Calculations on LaSe2 (P21/c) with r²SCAN+rVV10 yield a bulk modulus of 68 GPa.
Calculations on AlRuLu2 (P4/mmm) with r2SCAN yield a bulk modulus of 95 GPa.
With r2SCAN, we obtain for Al3Zr12Mg (P-6m2) a bulk modulus of 96 GPa.
With r2SCAN, we obtain for LaY2N3 (P61) a bulk modulus of 119 GPa.
Calculations on Zr8C7 (Fm-3m) with r2SCAN yield a bulk modulus of 210 GPa.
With r2SCAN, we obtain for AlCaGeN3 (P21) a bulk modulus of 165 GPa.
With r2SCAN, we obtain for Sn2HfO6 (Pmma) a bulk modulus of 213 GPa.
Calculations on Hf2GeO6 (I41/a) with r2SCAN yield a bulk modulus of 231 GPa.
With r2SCAN, we obtain for diaspore (AlO2H) (Pnma) a bulk modulus of 155 GPa. In experiments on AlO2H (Pnma), the bulk modulus is 145.3 GPa (ultrasonics by Haussühl).
Calculations on Ir4BaSb12 (Im-3) with r²SCAN+rVV10 yield a bulk modulus of 102 GPa.
Calculations on Ga2Zn2Ni3Co2Ge2 (Immm) with r2SCAN yield a bulk modulus of 144 GPa.
With r2SCAN, we obtain for NdThGeTaO8 (C2) a bulk modulus of 164 GPa.
With r2SCAN, we obtain for Al4ZnAs4Te (Cmc21) a bulk modulus of 69 GPa.
Calculations on W5Sc2B7 (Cmcm) with r2SCAN yield a bulk modulus of 286 GPa.
Calculations on AlScMnO4 (Pnma) with r²SCAN+U yield a bulk modulus of 135 GPa.
Calculations on Ta14O17 (I4/mmm) with r2SCAN yield a bulk modulus of 177 GPa.